Q: What does DFT-HSE06 give for the (100) surface of ZrTiCu in P4/nmm (6.1 Å film)?
A: The theoretical bandgap energy is 0.00 eV.

Task: estimate the HSE12 result for the (100) surface of SrInAlTe4 in P4/nbm (4.1 Å film).
Answer: theoretical bandgap energy 2.76 eV

Q: What does HISS+SOC give for the (100) surface of Zr2MoGe2 in P4/mbm (6.8 Å film)?
A: The theoretical bandgap energy is 0.00 eV.

Q: What does DFT-r2SCAN give for BeNa2SnSe4 in I-42m?
A: The theoretical bandgap energy is 0.82 eV.

Task: estimate the DFT-PBEsol result for orthorhombic ordered RbI1.75Cl0.25 in Amm2.
Answer: theoretical bandgap energy 1.65 eV

Q: What does DFT-HSE06 give for the (11-20) surface of rhombohedral LaPd2Ga in R-3m (13.1 Å thick film)?
A: The theoretical bandgap energy is 0.00 eV.

Q: What does HSE12s give for a two-dimensional (2D) nanosheet of rhombohedral Sn3Se4 in R-3m (1 monolayer)?
A: The theoretical bandgap energy is 0.00 eV.

Q: What does SCAN+rVV10 give for the (100) surface of tetragonal Cs2MgBr4 in I4/mmm (8.0 Å thick film)?
A: The theoretical bandgap energy is 3.80 eV.

Q: What does DFT-r2SCAN give for the (010) surface of barytocalcite BaCaC2O6 (5.2 Å thick film)?
A: The theoretical bandgap energy is 4.58 eV.

Q: What does PBEsol+DMFT give for the (100) surface of tetragonal YTiIr2Al in I-4m2 (4.0 Å thick film)?
A: The theoretical bandgap energy is 0.00 eV.

Task: estimate the DFT-HSE06 result for the (110) surface of tetragonal Hf5Zn in P4/mmm (8.9 Å thick film).
Answer: theoretical bandgap energy 0.00 eV

Task: estimate the DFT-HSE06 result for CrMnSe4 in P2/m.
Answer: theoretical bandgap energy 0.00 eV

Task: estimate the DFT-r2SCAN result for tetragonal BaSr3Au8Al4Sn4 in I4mm.
Answer: theoretical bandgap energy 0.00 eV

Q: What does DFT-PBEsol give for the (10-10) surface of trigonal PbAl2ZrO6 in P-3m1 (11.9 Å thick film)?
A: The theoretical bandgap energy is 1.81 eV.

Q: What does DFT-HSE06 give for monoclinic BaSrLaTaO6 in Cm?
A: The theoretical bandgap energy is 5.19 eV.

Q: What does DFT-r2SCAN give for rutile SnO2 in P42/mnm?
A: The theoretical bandgap energy is 1.73 eV.
In the lab, SnO2 (P42/mnm) shows a band gap of 3.6 eV (300 K, optical).

Q: What does DFT-PBEsol give for GaVO4 in Cmcm?
A: The theoretical bandgap energy is 3.12 eV.

Q: What does DFT-HSE06 give for the (11-20) surface of hexagonal ZrCuSn in P63mc (4.4 Å thick film)?
A: The theoretical bandgap energy is 0.00 eV.

Task: estimate the HSE03 result for rhombohedral ZrTa2WC4 in R3m.
Answer: theoretical bandgap energy 0.00 eV

Q: What does PBEsol+DMFT give for VHf3NbC5 in Imm2?
A: The theoretical bandgap energy is 0.00 eV.

Task: estimate the HSEsol result for HfZr2S6 in P-31m.
Answer: theoretical bandgap energy 1.78 eV

Q: What does HISS give for orthorhombic Na2PdSe2 in Cmc21?
A: The theoretical bandgap energy is 1.97 eV.

Q: What does r2SCAN+D3(BJ) give for a two-dimensional (2D) nanosheet of triclinic Bi3Sb3S2Te7 in P1 (1 monolayer)?
A: The theoretical bandgap energy is 1.17 eV.

Q: What does DFT-HSE06 give for a (10-10) film of Rb2O (about 14 Å thick, with Na for the outermost Rb)?
A: The theoretical bandgap energy is 1.13 eV.